| Crystal | Space group | System | Method | Result | experiment |
|---|---|---|---|---|---|
| orthorhombic lanthanum indate | - | S_{O} center (4-fold site), on 1 of 24 sublattice sites | HSE06 | lattice parameter a 5.918 Å; cell parameter along the b axis 8.448 Å; c-axis lattice parameter 5.763 Å; mean distance between the dopant and its 4 nearest neighbours 2.602 Å; per-atom volume change ΔV/V0 2.946 % | - |
| Zr2AsN | - | (110) film, about 8 Å thick ({100} on the underlying cubic axes) | PBEsol | lattice parameter a 5.039 Å; cell parameter along the b axis 5.060 Å; average nearest-neighbor distance 2.340 Å; vertical distance between the top and bottom atoms 6.141 Å | - |
| zinc-blende ZnSe | F-43m | - | r²SCAN | lattice parameter a 17.00 Å | a = 5.669 Å (cubic) |
| ε-indium monoselenide | - | - | r²SCAN+D3(BJ) | lattice parameter a 4.023 Å; c-axis lattice parameter 16.88 Å | a = 4.005, c = 16.64 Å (X-ray diffraction) |
| Y2FeC2 | C2/m | - | PBEsol | lattice parameter a 10.76 Å; cell parameter along the b axis 4.977 Å; c-axis lattice parameter 6.604 Å; theoretical density 5.679 g/cm3; average nearest-neighbor distance 2.059 Å; β (conventional cell) 121.5 deg | - |
| WP2 | Cmc21 | Zr substituting for W, 1 in 12 | r²SCAN | lattice parameter a 3.219 Å; cell parameter along the b axis 11.22 Å; c-axis lattice parameter 5.001 Å; mean distance between the dopant and its 7 nearest neighbours 2.595 Å; per-atom volume change ΔV/V0 1.770 % | - |
| TaV2Mn3 | #123 | - | r²SCAN | lattice parameter a 2.924 Å; c-axis lattice parameter 8.775 Å; theoretical density 9.910 g/cm3; average nearest-neighbor distance 2.516 Å; minimum atomic pair distance r_min 2.498 Å | - |
| VO3 | C2/m | - | rVV10 | lattice parameter a 11.78 Å; cell parameter along the b axis 3.619 Å; c-axis lattice parameter 10.50 Å | - |